Simulation summary

| compound | symmetry | case | functional | remark | volume [Å³/atom] | experimental value |
|---|---|---|---|---|---|---|
| ordered Hg$_{0.25}$Zn$_{0.75}$S$_{0.75}$Te$_{0.25}$ | R3m, rhombohedral | - | r2SCAN | - | 23.0 | - |
| Cu$_{12}$Zn$_3$Sn | P4/mmm, tetragonal | at a pressure of 8 GPa | MACE-MPA-0 (machine-learned potential) | - | 12.2 | - |
| BaSrAgSb | F-43m | - | PET-MAD-S 1.6 (machine-learned potential) | - | 33.8 | - |
| Hf$_2$TiS$_4$Se$_2$ | P$\bar{3}$m1, trigonal | - | rev-vdW-DF2 | - | 21.9 | - |
| WSbBi | I4/mmm, tetragonal | - | rev-vdW-DF2 | - | 25.5 | - |
| Zn2SnGeN4 | Pmn21 | +0.75% biaxial strain in the (010) plane | HSE06 | - | 12.5 | - |
| ordered Cd$_{0.25}$Hg$_{0.75}$Te | R3m, rhombohedral | - | PET-MAD-S 1.6+D3(BJ) (machine-learned potential) | - | 34.8 | - |
| PdS$_2$ | Pnnm, orthorhombic | (100) plane strained biaxially by +3.6% | r2SCAN | - | 18.3 | unstrained PdS2 (Pbca): volume = 18.99 Å³/atom (diffraction) |
| ordered Hg$_{0.5}$Zn$_{0.5}$S$_{0.75}$Te$_{0.25}$ | R3m, rhombohedral | (11$\bar{2}$0) plane strained biaxially by -1% | Stillinger-Weber (force field) | - | 23.8 | - |
| HfMnAu$_6$ | C2/m, monoclinic | uniaxial strain ∥ [010]: +2.4% | HSE06 | - | 17.7 | - |
| Na2UBr6 | Fm-3m | - | r2SCAN | - | 35.0 | Na2UBr6 (P-3m1): volume = 33.07 Å³/atom (diffraction) |
| Ag$_2$ZnSnS$_2$Te$_2$ | Fmm2, orthorhombic | - | MACE-MPA-0 (machine-learned potential) | - | 28.0 | - |
| SrRu$_2$Se$_6$ | P$\bar{3}$1m, trigonal | - | r2SCAN | - | 22.8 | - |
| RuNiGeSi | P2$_1$, monoclinic | - | PBEsol | - | 12.6 | - |
| MnCoBi3 | Cmmm | - | r2SCAN | - | 24.7 | - |
| KIrSe$_2$ | P$\bar{3}$m1, trigonal | - | PBEsol | - | 22.7 | - |
| Au2InSb | P21/m | P21/m order with 40% unlike pairs | r2SCAN | - | 22.0 | - |
| CGeSi$_3$ | C2/m, monoclinic | at a pressure of 16 GPa | PBEsol | - | 13.9 | - |
| Sn4Ge4SeSTe6 | P-1 | - | PBEsol | - | 26.9 | - |
| Sr$_3$Mg$_2$Ag$_2$Bi$_4$ | P$\bar{3}$m1, trigonal | - | PBEsol | - | 30.2 | - |
| infinite-layer CaFeO$_2$ | P4/mmm, tetragonal | at a pressure of 4 GPa | PBEsol | - | 11.0 | CaFeO2 (P4/mmm) at ambient pressure: volume = 12.69 Å³/atom (diffraction) |
| TiIr3Ga2 | P4/mmm | at 5 GPa | SevenNet-l3i5 (machine-learned potential) | - | 14.4 | - |
| ordered Cd$_{0.75}$Zn$_{0.25}$S$_{0.75}$Te$_{0.25}$ | P3m1, trigonal | at a pressure of 3 GPa | PET-OMAD-S (machine-learned potential) | - | 24.2 | - |
| Fe13Ni | Amm2 | -1.5% biaxial strain in the (100) plane | r2SCAN | doubtful: it relaxed to a cell whose proportions differ from the given one's by over 8% | 11.8 | - |